formula, symmetry, method, energy to transfer an electron from the filled bands into the 4f shell [eV], lanthanide valence in the Hubbard-I approximation
Eu2O2Se, P-3m1, "the Hubbard-I limit (on PBEsol, with multiplets scaled to measurement)", 2.7, 3
cubic EuK2IO6, Fm-3m, "the Hubbard-I limit (on PBEsol, with multiplets scaled to measurement)", 2.76, 3
rhombohedral GaZnEuO4, R3m, "the Hubbard-I limit (on PBEsol, with multiplets scaled to measurement)", 3.37, 3
KEuO2, R-3m, "the Hubbard-I limit (on PBEsol, with multiplets scaled to measurement)", 3.2, 3
orthorhombic EuAsO4, Cmcm, "the Hubbard-I limit (on PBEsol, with multiplets scaled to measurement)", 3.2, 3
monoclinic EuSbO4, P2/c, "the Hubbard-I limit (on PBEsol, with multiplets scaled to measurement)", 3.44, 3